Crystal	Symmetry	Theory	Remark	Volume per atom [Å³ per atom]	expt.
monoclinic ordered HgS<sub>0.6</sub>Se<sub>0.4</sub>	C2, No. 5	Stillinger-Weber (force field)	-	26.3	-
monoclinic manganese nickel phosphide Mn<sub>3</sub>NiP<sub>4</sub>	Pm, No. 6	PBEsol	-	11.2	-
orthorhombic Fe<sub>9</sub>Mo<sub>3</sub>Co<sub>2</sub> intermetallic	Amm2, No. 38	EAM (force field)	-	12.3	-
Rb3TiCl6	R-3	HSE06	-	32.8	-
rhombohedral ordered Ba<sub>0.5</sub>Sr<sub>0.375</sub>Ca<sub>0.125</sub>Te	R-3m, No. 166	PBEsol	-	38.3	-
Te2As2Se	R-3m	PBEsol+D3(BJ)	-	25.1	-
triclinic ordered NbPtS<sub>2</sub>Te<sub>0.5</sub>Se<sub>1.5</sub>	P1, No. 1	rev-vdW-DF2	doubtful: it relaxed to a cell whose proportions differ from the given one's by over 8%	20.9	-
triclinic ordered MgGeP<sub>0.5</sub>As<sub>1.5</sub>	P1, No. 1	r²SCAN	-	23.9	-
monoclinic ordered In<sub>0.5</sub>Ga<sub>0.5</sub>S	C2/c, No. 15	r2SCAN-L	-	24.6	-
Mg5ZnGa4	P4/mmm	PBEsol	-	18.4	-
trigonal magnesium iridium antimonide Mg<sub>2</sub>Ir<sub>3</sub>Sb	P-3m1, No. 164	SevenNet-0 (machine-learned potential)	-	16.0	-
double perovskite Cs<sub>2</sub>AgAuCl<sub>6</sub>	I4/mmm, No. 139	SevenNet-l3i5+D3(BJ) (machine-learned potential)	-	29.5	volume 29.98 Å³/atom (diffraction)
orthorhombic calcium manganese iron carbide CaMnFeC<sub>2</sub>	Fdd2, No. 43	PET-OMat-S (machine-learned potential)	-	11.4	-
Mg6RhBi2	P-62m	PBEsol	-	22.4	-
La8Bi2AsP3Te2	C2/m	HSE12s	-	31.4	-
monoclinic Cr<sub>3</sub>FeCo<sub>8</sub> intermetallic	Cm, No. 8	PBEsol	-	10.1	-
tetragonal Mn<sub>2</sub>Pd<sub>3</sub> intermetallic	I4/mmm, No. 139	r²SCAN	not the ground state	15.0	-
orthorhombic tellurium dioxide	Ima2, No. 46	MACE-MPA-0 (machine-learned potential)	-	17.7	TeO2 (P41212): volume 14.66 Å³/atom (diffraction)
monoclinic scandium gallium aluminum arsenide Sc<sub>3</sub>Ga<sub>4</sub>AlAs<sub>8</sub>	Pm, No. 6	HSE06	-	25.1	-
Ag3PSe4	I-42m	PBEsol	-	24.3	-
tetragonal Ti<sub>2</sub>TaZn intermetallic	P4/mmm, No. 123	r²SCAN	-	16.6	-
monoclinic LaNdAl<sub>2</sub>O<sub>2</sub>Se<sub>4</sub>	Cm, No. 8	MACE-MPA-0 (machine-learned potential)	-	19.0	-
monoclinic Cs<sub>2</sub>Tl<sub>3</sub>IBr<sub>4</sub>	Cm, No. 8	PET-MAD-S 1.6+D3(BJ) (machine-learned potential)	-	41.9	-
trigonal Mg<sub>2</sub>Pd<sub>3</sub>Sn intermetallic	P-3m1, No. 164	r2SCAN+D3(BJ)	-	16.0	-